Computed values

SrZnSi2N4 [I-4], on the lattice of CaZnSi2N4 | vdW-DF | theoretical smallest direct gap: 2.629 eV
rutile MgF2 [P42/mnm], +1.5% shear strain between [001] and [110] | LDA | theoretical smallest direct gap: 7.059 eV [experimental value: unstrained MgF2 (P42/mnm): band gap 12.4 eV (reflectance)]
CdHgZn5Se7 [R3m] | HSE06 | theoretical smallest direct gap: 1.252 eV | directional harmonic mean hole mass ⟨1/m_h*⟩⁻¹: 0.374 m0
HgSbO₂F [P2₁/m] | DD-r2SCANH+SOC | theoretical smallest direct gap: 2.646 eV
LiCd2GaTe4 [I-42m], at 1.5 GPa | r²SCAN | theoretical smallest direct gap: 1.872 eV
yttrium scandium aluminum nitride Y₂Sc₂AlN₅ [R3m], -2% uniaxial deformation along [11̄00] | GW (G0W0@r2SCAN) | theoretical smallest direct gap: 1.681 eV
AlAsGeSe [P3m1] | DD-RSH-CAM | theoretical smallest direct gap: 1.979 eV
BeCd₄Se₂Te₃ [Cm] | HSE06 | theoretical smallest direct gap: 1.491 eV
lead tin telluride Pb₄SnTe₅ [Immm] | LDA | theoretical smallest direct gap: 0.354 eV [experimental value: Pb0.8Sn0.2Te (alloy, Fm-3m): band gap 0.21 eV (300 K, p-type, electrolyte contact, near-surface region, capacitance-voltage extrapolation)]
bromellite (BeO), +4.5% shear deformation between [11̄00] and [112̄0] | LDA | theoretical smallest direct gap: 7.500 eV [experimental value: unstrained BeO (wurtzite, P63mc): band gap 10.59 eV]
Na₂MgC₂O₆ [R3̄m] | r²SCAN | theoretical smallest direct gap: 4.179 eV
NbS₂F₂ [P1̄], at a pressure of 4 GPa | HSE06+D3(BJ) | theoretical smallest direct gap: 2.669 eV